{"compound": "wolframite-type ScNbO4", "method": "r2SCAN", "static relative permittivity": 25}
{"compound": "cubic Pb3As4", "space_group": "P-43m, no. 215", "method": "PBEsol", "Poisson's ratio (Hill)": 0.294, "speed of sound (longitudinal, polycrystalline) [km/s]": 2.457, "transverse sound velocity vt of the polycrystalline aggregate [km/s]": 1.327, "Debye temperature from elastic constants [K]": 144.1}
{"compound": "rhombohedral Sc3AlN4", "space_group": "R-3m, no. 166", "system": "(0001) biaxial strain, ε = +2%", "method": "PET-OMat-S (machine-learned potential)", "strain energy [meV per atom]": 12.45, "mean in-plane normal stress in the tension-positive convention [GPa]": 9.030}
{"compound": "WGe2", "space_group": "I4/mmm", "system": "+2% biaxial strain in the (001) plane", "method": "PBEsol", "calculated band gap [eV]": 0.0}
{"compound": "LiSiNO", "space_group": "Pmmn", "system": "on the lattice of LiTiNO", "method": "GW (G0W0 from HSE06)", "calculated band gap [eV]": 5.1}
{"compound": "tetragonal SiTe2", "space_group": "I-42d, no. 122", "system": "-0.8% uniaxial deformation along [001]", "method": "r2SCANh", "calculated band gap [eV]": 1.8}
{"compound": "monoclinic Al2Si2O7", "space_group": "C2/m, no. 12", "method": "r2SCAN", "mean atomic volume [Å³ per atom]": 10}
{"compound": "hexagonal MgCu3B", "space_group": "P63/mmc, no. 194", "method": "PBEsol", "mean atomic volume [Å³ per atom]": 12}
{"compound": "BaSrPtSi", "space_group": "R3m", "method": "HSE06", "remark": "without LO-TO splitting", "highest-frequency Γ mode without LO–TO splitting [cm⁻¹]": 267}
{"compound": "monoclinic GeSbTe3", "space_group": "P21/m, no. 11", "system": "P = 2 GPa", "method": "rVV10", "mean atomic volume [Å³ per atom]": 30}
{"compound": "rhombohedral NbAgCo3Ni", "space_group": "R3m, no. 160", "method": "PBEsol", "mean atomic volume [Å³ per atom]": 12}
{"compound": "In3GaS6", "space_group": "R3", "method": "PBEsol", "harmonic average of the effective mass of holes over crystal directions [m_0]": 0.645}
{"compound": "TiIrAl", "space_group": "P-62m", "method": "PBEsol", "lowest q = 0 optical phonon frequency ν_opt (minus sign if imaginary) [cm⁻¹]": 84.48}
{"compound": "Rb2TlI3", "space_group": "Immm", "system": "-0.75% biaxial strain in the (001) plane", "method": "r2SCAN", "lowest q = 0 optical phonon frequency ν_opt (minus sign if imaginary) [cm⁻¹]": 27.20}
{"compound": "tetragonal Cs4TlI4Cl", "space_group": "I4, no. 79", "system": "uniaxial ε_[100] = +1.6%, ε⊥ = 0", "method": "PET-OMAD-S (machine-learned potential)", "lowest q = 0 optical phonon frequency ν_opt (minus sign if imaginary) [cm⁻¹]": 20.32}
{"compound": "orthorhombic Sc4Se3SCl4", "space_group": "Fmm2, no. 42", "method": "SevenNet-l3i5+D3(BJ) (machine-learned potential)", "lowest q = 0 optical phonon frequency ν_opt (minus sign if imaginary) [cm⁻¹]": 68.88}
{"compound": "BaCaSe6", "space_group": "Amm2", "method": "HSE06", "mean atomic volume [Å³ per atom]": 32}
{"compound": "tetragonal FePd2Cu", "space_group": "P4/mmm, no. 123", "system": "+0.75% uniaxial deformation along [001]", "method": "PBEsol", "net magnetization [Bohr magnetons per atom]": 0.9}
{"compound": "trigonal W2HfSi2C5", "space_group": "P3m1, no. 156", "method": "PET-MAD-S 1.6 (machine-learned potential)", "C44 [GPa]": 61.31, "Poisson's ratio (Hill)": 0.328, "speed of sound (longitudinal, polycrystalline) [km/s]": 5.933, "transverse sound velocity vt of the polycrystalline aggregate [km/s]": 2.999, "Debye temperature from elastic constants [K]": 432.2}
{"compound": "cubic perovskite BaTiO3", "method": "HSE06", "largest normal-mode wavenumber at the simulation cell's Brillouin-zone center [cm⁻¹]": 771.2}
{"compound": "rock-salt ZrN", "space_group": "Fm-3m, no. 225", "expt.": "volume 11.99 Å³/atom (diffraction)", "method": "OFR2", "mean atomic volume [Å³ per atom]": 12}
{"compound": "zinc-blende AlAs", "space_group": "F-43m, no. 216", "expt.": "band gap 2.16 eV (cubic, indirect)", "method": "HSE06", "calculated band gap [eV]": 2.1}
{"compound": "MoCuAl", "space_group": "Imma", "method": "HSE06", "D(E) averaged from about 0.2 eV below to about 0.2 eV above EF [states/eV per atom]": 0.311}
{"compound": "tetragonal Zr2TiNi", "space_group": "P4/mmm, no. 123", "method": "EAM (force field)", "bulk modulus B [GPa]": 116}
{"compound": "HfZr3Zn2", "space_group": "P4mm", "method": "r2SCAN+SOC", "D(E) averaged from about 0.2 eV below to about 0.2 eV above EF [states/eV per atom]": 0.845}
{"compound": "Co3AgC", "space_group": "Pm-3m", "method": "r2SCAN", "remark": "doubtful", "formation energy [eV atom⁻¹]": 0.2}
{"compound": "monoclinic NaIn2GaCl4", "space_group": "P2/m, no. 10", "method": "r2SCAN", "remark": "without LO-TO splitting", "highest-frequency Γ mode without LO–TO splitting [cm⁻¹]": 163}
{"compound": "HfTi3Ge2", "space_group": "I4mm", "method": "r2SCAN", "D(E) averaged from about 0.2 eV below to about 0.2 eV above EF [states/eV per atom]": 0.908}
{"compound": "rhombohedral Mg2Zn3Al", "space_group": "R-3m, no. 166", "method": "r2SCAN+D3(BJ)", "calculated band gap [eV]": 0.0}
{"compound": "MgCdSi2Sb2P2", "space_group": "C2", "method": "PET-OMat-S (machine-learned potential)", "transverse sound velocity vt of the polycrystalline aggregate [km/s]": 2.554, "Debye temperature from elastic constants [K]": 287.1}
{"compound": "trigonal MoCo2Au2", "space_group": "P-3m1, no. 164", "method": "PBEsol", "C13 [GPa]": 123.6, "C33 [GPa]": 270.2, "C44 [GPa]": 26.78, "highest spin magnetic moment among all atomic sites [Bohr magnetons]": 0.983, "Poisson's ratio (Hill)": 0.400, "speed of sound (longitudinal, polycrystalline) [km/s]": 4.036}
{"compound": "tetragonal MgZnSi2Sb4", "space_group": "I-4, no. 82", "method": "PBEsol", "harmonic average of the effective mass of holes over crystal directions [m_0]": 0.108}